ordered Hf0.5Zr0.5S2 (space group P21/m) / GGA-PBEsol / density 5.670 g/cm³ / mean distance to the nearest neighbour 2.543 Å / lattice constant a 6.499 Å / lattice constant b 3.753 Å / lattice constant c 10.05 Å / β of the conventional cell 108.0 °
trigonal tellurium / vdW-DF-cx / volume 32.4 Å³ per atom; vs observed: volume = 33.77 Å³/atom (diffraction)
κ-carbide Fe3AlC, ε_[001] = -0.75%, uniaxial / GGA-PBEsol / density of states within about 0.2 eV of the Fermi level 1.033 states/eV per atom / spin polarisation near the Fermi level -47.42 % / largest spin moment on one atom 1.013 μB / energy relative to the unstrained cell 0.914 meV/atom / uniaxial stress, positive in tension -3.445 GPa
CsAu3S2 (space group P-3m1) / GGA-PBE / hole mass (harmonic mean over directions) 0.687 m_e
hafnium orthosilicate (HfSiO4) (space group P-3m1), at p = 0.5 GPa / CHGNet 0.3.0 (machine-learned potential) / volume 22.5 Å³ per atom; vs observed: HfSiO4 (I41/amd) at ambient pressure: volume = 10.73 Å³/atom (diffraction)
Ti3SeS2 (space group P-6m2), -0.5% uniaxial strain along [0001] / PET-OMat-S (machine-learned potential) / volume 15.7 Å³ per atom
NiSi (space group Pmmn), -2.25% uniaxial strain along [100], other dimensions held / PET-OMat-S (machine-learned potential) / energy relative to the unstrained cell 4.157 meV/atom / uniaxial stress, positive in tension -5.236 GPa
berthierite (FeSb2S4), biaxial ε∥ = +1.2%, (001) plane / PET-OMAD-S (machine-learned potential) / volume 19.2 Å³ per atom; vs observed: unstrained FeSb2S4 (Pnma): volume = 21.77 Å³/atom (diffraction)
CeYCo6B4 (space group P6/mmm), biaxial ε∥ = +3%, (0001) plane / GGA-PBEsol / lattice constant a 5.104 Å / lattice constant c 5.807 Å / density 7.932 g/cm³ / mean distance to the nearest neighbour 2.207 Å / shortest distance from Y to its first shell of neighbours 2.903 Å / longest distance from Y to its first shell of neighbours 2.947 Å
MgRuO3 (space group R-3) / GGA-PBEsol / formation energy -1.63 eV per atom
Hg5S3Se2 (space group R3m) / Stillinger-Weber (force field) / volume 26.3 Å³ per atom
titania(B), ε_[010] = -3%, uniaxial / GFN1-xTB (tight binding) / volume 10.5 Å³ per atom; vs observed: unstrained TiO2 (P42/mnm): volume = 10.40 Å³/atom (diffraction)